Simulation summary

## InAl2N2As [P3m1]
TPSS results
formation energy from the elements: -0.3 eV atom⁻¹

## LaPt2GeSi [Pmm2]
MS2 results
remark: doubtful: it includes the strain energy of another functional's geometry
formation energy from the elements: -1.0 eV atom⁻¹

## Ga2InAlSb4 [P3m1]
MACE-MPA-0 (machine-learned potential) results
formation energy from the elements: -0.1 eV atom⁻¹

## ZrTiO4 [I-4m2]
DFT (LDA) results
formation energy from the elements: -3.6 eV atom⁻¹
measured: ZrTiO4 (alloy, Pbcn): formation enthalpy = -2024 kJ/mol (298 K, oxide-melt solution calorimetry)